Within HSE06 hybrid DFT, Sr2Fe2O5 (Pbam) is found to have a computed band gap of 3.7 eV. In experiments on Sr2Fe2O5 (Ima2), the band gap is 2.0 eV (film, optical transmission edge).
Within r2SCAN meta-GGA, Bi2SeS2 (Pnma) is found to have a density of 6.88 g/cm³, an energy above competing phases of 14 meV/atom and a cohesive energy of 3.00 eV/atom.